compound; space group; theory; result; experiment
ecandrewsite (ZnTiO3); -; DFT (r2SCAN); "density 5.199 g/cm³; mean distance to the nearest neighbour 1.901 Å; lattice constant a 5.071 Å; lattice constant c 13.88 Å; mean distance from the Ti site to its 6 nearest neighbours 1.979 Å"; density = 5.16 g/cm³, a = 5.078, c = 13.924 Å (single crystal, single-crystal X-ray diffraction)
Hf2In2N; R-3m, #166; DFT (r2SCAN); "density 10.70 g/cm³; mean distance to the nearest neighbour 2.487 Å; lattice constant a 3.248 Å; lattice constant c 30.62 Å; mean distance from the Hf site to its 3 nearest neighbours 2.251 Å"; -
Mg2Si3; Pnnm, #58; DFT (r2SCAN); "density 2.292 g/cm³; mean distance to the nearest neighbour 2.527 Å; lattice constant a 5.698 Å; lattice constant b 6.439 Å; lattice constant c 5.247 Å; mean distance from the Si site to its first shell of neighbours 2.391 Å"; -
CdIn2S4; I-42m, #121; DFT (r2SCAN); "density 4.295 g/cm³; mean distance to the nearest neighbour 2.492 Å; lattice constant a 5.587 Å; lattice constant c 11.65 Å; mean distance from the S site to its 3 nearest neighbours 2.504 Å"; CdIn2S4 (spinel, Fd-3m): density = 4.93 g/cm³
VRuIr2O8; Immm, #71; DFT (r2SCAN); "density 8.834 g/cm³; mean distance to the nearest neighbour 1.939 Å; lattice constant a 6.184 Å; lattice constant b 6.346 Å; lattice constant c 6.365 Å; mean distance from Ru to its 6 nearest neighbours 1.978 Å"; -
BeCu2GeTe3Se; P1, #1; DFT (r2SCAN); "density 5.748 g/cm³; mean distance to the nearest neighbour 2.396 Å; lattice constant a 5.813 Å; lattice constant b 5.835 Å; lattice constant c 7.012 Å; mean distance from Te to its 4 nearest neighbours 2.550 Å"; -
LiZn2InO4; I-42m; DFT (r2SCAN); "density 5.362 g/cm³; mean distance to the nearest neighbour 1.987 Å; lattice constant a 4.571 Å; lattice constant c 9.385 Å; mean distance from the In site to its 4 nearest neighbours 2.062 Å"; -
NbCr2Si; Ama2, #40; DFT (PBEsol); "density 7.253 g/cm³; mean distance to the nearest neighbour 2.386 Å; lattice constant a 4.688 Å; lattice constant b 6.631 Å; lattice constant c 6.628 Å; mean distance from the Cr site to its 14 nearest neighbours 2.720 Å"; -
PdPtZn10; C2/m, #12; DFT (r2SCAN); "density 9.498 g/cm³; mean distance to the nearest neighbour 2.674 Å; lattice constant a 7.717 Å; lattice constant b 7.408 Å; lattice constant c 6.151 Å; β of the conventional cell 108.2 °"; -
Hg2Tl4ClF3; C222; DFT (r2SCAN); "density 7.968 g/cm³; mean distance to the nearest neighbour 2.780 Å; lattice constant a 6.329 Å; lattice constant b 13.66 Å; lattice constant c 6.319 Å; mean distance from F to its 4 nearest neighbours 2.598 Å"; -
zincblende MgS; -; DFT (r2SCAN); "density 2.063 g/cm³; mean distance to the nearest neighbour 2.452 Å; lattice constant a 5.662 Å; mean distance from the S site to its 4 nearest neighbours 2.452 Å"; "a = 5.62 Å (zincblende); MgS (NaCl type, Fm-3m): density = 2.66 g/cm³"
Zr4AlN3; Pm-3m, #221; DFT (r2SCAN); "density 6.375 g/cm³; mean distance to the nearest neighbour 2.417 Å; lattice constant a 4.835 Å; mean distance from the Al site to its 6 nearest neighbours 2.417 Å"; -